Calculated properties

Measurements on SSc (Fm-3m) find a volume of 17.23 Å³/atom (diffraction). rock-salt SSc in #225 was studied in DFT-PBEsol, where its volume equals 17.0 Å³/atom.
Al2AsSb in P-4m2 was studied in PBEsol on HSE06 bands + SOC, where its electron mobility at 300 K (mean over directions) equals 1449 cm²/(V s), its electron mobility at 300 K (in the basal plane) equals 1473 cm²/(V s), its electron mobility at 300 K (along c) equals 1400 cm²/(V s), its electron mobility at 300 K (in the strained plane, on average) equals 1473 cm²/(V s) and its electron mobility at 300 K (normal to the strained plane) equals 1400 cm²/(V s).
IIn in #63 (at 1 GPa) was studied in DFT-PBEsol, where its transverse speed of sound in a polycrystal equals 1.467 km/s and its elastic Debye temperature equals 151.6 K.
Within WC, Au3CsTe2 in #164 (on the lattice of CsAu3Se2) is found to have a calculated band gap of 0.87 eV.
ordered Ga0.5Al0.5N in #123 was studied in PBE+D3, where its volume equals 9.0 Å³/atom.
When Ti (P63/mmc) is measured, the volume is 17.64 Å³/atom (diffraction). Within DFT-r2SCAN, omega-phase Ti is found to have a volume of 17.0 Å³/atom.
Cl2Sr in #58 was studied in DFT-PBEsol (remark: doubtful), where its lattice constant b equals 6.647 Å.
Sc4AsP3 in Pm-3m was studied in DFT (LDA), where its energy of mixing from ScAs and ScP in the Fm-3m structure equals 8.222 meV/atom.
Experiment gives Mg3Sb2 (hexagonal, P-3m1) a band gap of 0.82 eV. Mg3Sb2 in #12 was studied in LAK, where its calculated band gap equals 0.39 eV.
Experiment gives unstrained Cu2O (cuprite, Pn-3m) a hole mass of 0.58 m_e. Within SCAN, cuprite Cu2O (-1% biaxial strain in the (001) plane) is found to have a hole mass (harmonic mean over directions) of 0.431 m_e, an energy relative to the unstrained cell of 0.224 meV/atom and a mean in-plane stress, positive in tension of -0.284 GPa.
In the lab, ReO3 (Pm-3m) at ambient pressure shows a volume of 13.02 Å³/atom (diffraction). Within MACE-MPA-0 (machine-learned potential), cubic ReO3 in Pm-3m (at 20 GPa) is found to have a volume of 12.7 Å³/atom.
Within DFT-PBE, layered LiO2Rh (-1% biaxial strain in the (0001) plane) is found to have a volume of 9.8 Å³/atom.